The (110) surface plane of zinc-blende ZnS (7.7 Å thick) was studied in r2SCAN, where its IP equals 6.33 eV. In the lab, it shows an ionisation energy of 7.5 eV ((110) face, photoemission).

Within PBEsol, the (001) surface plane of anatase HfO2 (space group I4_1/amd) (7.8 Å thick) is found to have a calculated bandgap energy of 3.81 eV. Measurements on HfO2 (phase not stated) find a band gap of 6.0 eV (gate dielectric).